{"compound": "4H-Ge", "space_group": "P63/mmc", "method": "r2SCAN", "B0 [GPa]": 74, "expt.": "Ge (diamond, Fd-3m): bulk modulus = 74.9 GPa (0 K)"}
{"compound": "NiAs-type FeTe", "method": "revTPSS", "magnetization M [Bohr magnetons per atom]": 1.02}
{"compound": "defect chalcopyrite ZnGa2Se4", "space_group": "I-4", "system": "+1% biaxial strain in the (001) plane", "method": "PET-OMat-S (machine-learned potential)", "volume per atom [Å³ per atom]": 25.4}
{"compound": "SnSi7", "space_group": "R3m", "method": "GFN1-xTB (tight binding)", "volume per atom [Å³ per atom]": 23.0}
{"compound": "SrC2N2S2", "space_group": "C2/c", "method": "PET-OMAD-S (machine-learned potential)", "volume per atom [Å³ per atom]": 18.6, "expt.": "volume = 19.12 Å³/atom (diffraction)"}
{"compound": "SiC", "space_group": "P63mc", "system": "+0.5% biaxial strain in the (0001) plane", "method": "PBEsol", "remark": "doubtful", "me* [m_0]": 0.41, "expt.": "unstrained SiC (α, wurtzite, P63mc): electron mass = 0.6 m_e"}
{"compound": "CdHgZnTe3", "space_group": "Imm2", "method": "PBEsol", "volume per atom [Å³ per atom]": 31.9}
{"compound": "Hg5S3Se2", "space_group": "R3m", "method": "PW91", "volume per atom [Å³ per atom]": 28.5}
{"compound": "Bi2PCl", "space_group": "P3m1", "method": "rev-vdW-DF2", "DOS within ~0.4 eV of EF [states/eV per atom]": 0.391}
{"compound": "BaSrTi2O6", "space_group": "Amm2", "method": "revPBE", "volume per atom [Å³ per atom]": 13.2}
{"compound": "MgZn4O5", "space_group": "I-4", "method": "PBE", "computed band gap Eg [eV]": 1.22, "expt.": "Mg0.2Zn0.8O (wurtzite, P63mc): band gap = 3.58 eV (film, 300 K, UV-Vis transmittance and reflectance)"}
{"compound": "Au3Zn", "space_group": "Pm-3m", "system": "on the lattice of Au3Cd", "method": "r2SCAN", "remark": "doubtful", "average Fermi velocity [10⁵ m/s]": 10.63}
{"compound": "InNbCS", "space_group": "R3m", "method": "r2SCAN", "computed band gap Eg [eV]": 0.77}
{"compound": "Li2AuSn", "space_group": "F-43m", "system": "on the lattice of Li2AuGe", "method": "PET-MAD-S 1.6 (machine-learned potential)", "lowest zone-centre optic mode frequency (negative when imaginary) [cm^-1]": 160.3}
{"compound": "zeta′-Ag2Ga", "method": "rev-vdW-DF2", "DOS within ~0.2 eV of EF [states/eV per atom]": 0.294}
{"compound": "Al4Se3S", "space_group": "P3m1", "system": "+1% uniaxial strain along [11-20], other dimensions held", "method": "PBE+D3(BJ)", "lowest zone-centre optic mode frequency (negative when imaginary) [cm^-1]": 21.44, "mean electronic dielectric constant ε∞": 6.494}